crystal; space group; case; lab value; functional; result
SrLa2S2F4; I4/mmm; +1% equibiaxial strain in (001); -; PBEsol; "E_strain 1.651 meV/atom; average of the two in-plane principal stresses (tension taken as positive) 1.487 GPa"
Ti2S; P63/mmc; -; Ti2S (Pnnm): volume 14.72 Å³/atom (diffraction); optB86b-vdW; mean atomic volume 15.8 A^3/atom
B2PSb; R3m; -; -; PET-OMAD-S (machine-learned potential); "average lattice thermal conductivity at 300 K 124.9 W m-1 K-1; κ_lat ⊥ c at 300 K 136.6 W m-1 K-1; lattice thermal conductivity parallel to c (300 K) 101.4 W m-1 K-1; directionally averaged lattice thermal conductivity at 300 K without isotope scattering 145.2 W m-1 K-1"
NbRh; P4/mmm; applied [100]–[001] shear of +3.6%; unstrained NbRh (L1_0, P4/mmm): band gap 0 eV (a metal, no gap); vdW-DF-cx; calculated electronic band gap 0.00 eV
Pb6S5; C2/m; +1% biaxial strain in the (001) plane; -; HISS; "E_strain 0.896 meV/atom; average of the two in-plane principal stresses (tension taken as positive) 0.524 GPa"
Nb7Pt; P4/mmm; -; -; PBEsol; mean atomic volume 17.2 A^3/atom
Y2RuNiZn; Imm2; +2% equibiaxial strain in (001); -; r²SCAN+rVV10; "N(E) within ~0.2 eV of E_F 0.673 states/eV per atom; E_strain 7.093 meV/atom; average of the two in-plane principal stresses (tension taken as positive) 2.817 GPa"
YCuMnGe2; I-4m2; -; -; HISS; "isotropic aggregate V_S 2.848 km s⁻¹; Debye temperature from elastic wave velocities 359.6 K"